Computed values

PBE+D3(BJ) predicts that BiBr3 (C2/m, #12) has a calculated band gap of 2.7 eV.
HSE06@PBE predicts that ordered H2Mg0.5Cd0.5O2 (C2/m, #12) has a calculated band gap of 4.1 eV.
HSE06@PBE predicts that α-cristobalite GeO2 (P41212, #92) has a calculated band gap of 5.1 eV. When GeO2 (rutile, P42/mnm) is measured, the band gap is 4.68 eV (10 K, optical absorption).
DFT-LDA gives a sheet of Sb2Se2Te (R3m) (2 layers) a calculated band gap of 0.3 eV.
RPBE gives ordered Sn0.5Ge0.5Se0.5Te0.5 (Pm, #6) a calculated band gap of 0.3 eV.
HSE gives the (0001) surface plane of rh-In2O3 (9.7 Å thick) a calculated band gap of 2.9 eV. Experiment gives bulk In2O3 (corundum type, R-3c) a band gap of 3.0 eV (approximate).
GGA-PBE predicts that the (11-20) surface of Al2NP (P3m1) (6.9 Å film) has a calculated band gap of 1.6 eV.
GGA-PBEsol predicts that ZrTi3O8 (I-42m) has a calculated band gap of 2.5 eV.
HSE gives Hg2ZnTeS2 (Imm2, #44) a calculated band gap of 0.7 eV.
GGA-PBEsol predicts that the (110) surface plane of Ti2MoAl (Fm-3m, #225) (4.4 Å thick) has a calculated band gap of 0.0 eV.
HSE gives MgHgSeTe (R3m) a calculated band gap of 0.5 eV.
GGA-PBEsol gives MnFeNi2 (Pmmm, #47) (remark: not the ground state) a calculated band gap of 0.0 eV.
r2SCAN+D4 predicts that the (100) surface plane of ordered Mg0.2Zn0.8O (C2/m, #12) (4.3 Å thick) (remark: doubtful: the gap is so narrow that the bands may be crossed or inverted) has a calculated band gap of 0.1 eV. Experimentally, Mg0.2Zn0.8O (alloy, wurtzite, P63mc) has an optical gap of 3.75 eV (film, 300 K, nominal composition, Mg fraction 0.1725 by EDX, Tauc plot of absorption).
HSE06@PBE predicts that the (11-20) surface plane of LaAgO2 (R-3m, #166) (5.8 Å thick) has a calculated band gap of 3.5 eV.
HSEsol gives BaSrH3NO6 (P-6, #174) a calculated band gap of 4.5 eV.
vdW-DF predicts that rock-salt YSe (Fm-3m, #225) has a calculated band gap of 0.0 eV. When it is measured, the band gap is 0 eV (a metal, no gap).
DFT-LDA gives a freestanding sheet of α-SnO (P4/nmm, #129) (2-layer-thick film) a calculated band gap of 0.7 eV. In the lab, SnO (P4/nmm) shows an optical gap of 4.2 eV (nanostructure, 1 layer, electron energy-loss onset).
GGA-PBE predicts that the (11-20) surface of Ge5Si2C (P3m1) (3.8 Å film) has a calculated band gap of 0.5 eV.
HSE06@PBE predicts that InGaAlAs3 (Imm2, #44) has a calculated band gap of 1.2 eV.
HSE predicts that the (010) surface plane of ordered GeS0.5Te0.5 (Cm, #8) (8.1 Å thick) has a calculated band gap of 1.5 eV.
HSE06@PBE gives 4H-SiC (P63mc, #186) a calculated band gap of 3.2 eV. In experiments on it, the band gap is 3.1 eV (4H, 298 K).
DFT-LDA predicts that BaSrTiSnO6 (Pmmm, #47) has a calculated band gap of 2.6 eV.
DFT-LDA predicts that a freestanding sheet of beta-GaSe (2-layer-thick film) has a calculated band gap of 1.3 eV. When GaSe (P63/mmc) is measured, the band gap is 3.5 eV (film, doped, 1 layer, 77 K, scanning tunnelling spectroscopy).
DFT-LDA predicts that cubic SrSnO3 (Pm-3m, #221) has a calculated band gap of 1.7 eV. Measurements on SrSnO3 (perovskite, Pnma) find an optical gap of 4.06 eV.